With hybrid DFT (HSE06), we obtain for Pb2SSe (R-3m, rhombohedral) a theoretical band gap of 0.67 eV. In the lab, PbS0.5Se0.5 (alloy, Fm-3m) shows a band gap of 0.33 eV (300 K).

With HSEsol, we obtain for K4SiCO6 (C2, monoclinic) (at p = 8 GPa) a theoretical band gap of 4.78 eV.

Calculations on HfSi2Ge3 (P3m1, trigonal) with hybrid DFT (HSE06) yield a theoretical band gap of 0.69 eV.

Calculations on Li2TaVO6 (R-3, rhombohedral) (fixed Li2TaAsO6 cell) with DFT-PBE yield a theoretical band gap of 1.44 eV.